DFT results

When trigonal Sc2GaAlN4 (P3m1) is calculated with DFT-PBEsol, the volume is 12.5 Å³/atom.
When LaMnSi2 (Cmcm) is calculated with DFT-PBE, the volume is 18.6 Å³/atom. In the lab, it shows a volume of 18.86 Å³/atom (293 K, diffraction).
We ran PBE+D3(BJ) on triclinic SbAs3P4 (P1) and found that its volume is 20.5 Å³/atom.
We ran PW91 on monoclinic W2MoSi3Ge3 (C2) and found that its volume is 14.6 Å³/atom.
We ran PW91 on rhombohedral AgAl (R-3m) and found that its volume is 17.1 Å³/atom. Experimentally, AgAl (R-3m) has a volume of 17.18 Å³/atom (diffraction).
We ran DFT-PBEsol on Cs2LiGaF6 (P-3m1) and found that its volume is 16.9 Å³/atom. Measurements on it find a volume of 17.20 Å³/atom (diffraction).
When SnO (Pmn21) is calculated with optB88-vdW (remark: doubtful: it relaxed to a cell whose proportions differ from the given one's by over 8%), the volume is 19.1 Å³/atom. Measurements on SnO (P4/nmm) find a volume of 18.13 Å³/atom (296 K, diffraction).
We ran MACE-MPA-0 (machine-learned potential) on monoclinic MnNbSi2 (P2_1) and found that its volume is 14.4 Å³/atom.
When CuAu-type NaBi is calculated with optB88-vdW, the volume is 29.8 Å³/atom.
We ran revPBE on orthorhombic HfTiZr3N5 (Imm2) and found that its volume is 11.8 Å³/atom.
We ran PET-OMat-S (machine-learned potential) on rhombohedral Cd2Zn3S3Te2 (R3m) and found that its volume is 26.2 Å³/atom.
When trigonal Co2NiSi6 (P-3m1) is calculated with MACE-MPA-0 (machine-learned potential), the volume is 13.1 Å³/atom.
We ran DFT-PBE on trigonal SnC3Si12 (P3m1) and found that its volume is 17.2 Å³/atom.
We ran DFT (LDA) on Zr2IrAuSn2 (R3m) and found that its volume is 21.2 Å³/atom.
When tetragonal Au2GaSn2Sb (P-4m2) is calculated with DFT-PBEsol, the volume is 23.6 Å³/atom.
We ran r²SCAN+D3(BJ) on monoclinic Nb2W2S3Se4Te (Cm) and found that its volume is 21.0 Å³/atom.
When rhombohedral LiSbO3 (R-3) is calculated with DFT-PBEsol, the volume is 11.4 Å³/atom. Experiment gives LiSbO3 (Pnna) a volume of 10.78 Å³/atom (diffraction).
We ran DFT-PBE on cubic Cd4Te3Se (P-43m) and found that its volume is 34.2 Å³/atom.
When monoclinic SnSi4GeC6 (Cm) is calculated with GFN1-xTB (tight binding), the volume is 11.7 Å³/atom.
We ran DFT-PBEsol on trigonal SrCd2Sb2 (P-3m1) and found that its volume is 29.7 Å³/atom. When it is measured, the volume is 30.04 Å³/atom (diffraction).
We ran SevenNet-0 (machine-learned potential) on rhombohedral Co6PdPtSi8 (R3) and found that its volume is 11.8 Å³/atom.
When monoclinic Pb4Sn2S4TeSe (C2) is calculated with DFT-PBE, the volume is 28.7 Å³/atom.
When monoclinic KO3Cl is calculated with PBE+D3, the volume is 18.1 Å³/atom. Experimentally, it has a volume of 17.05 Å³/atom (diffraction).
When Fe3Co2Al (P4/mmm) is calculated with MACE-MPA-0 (machine-learned potential), the volume is 11.9 Å³/atom.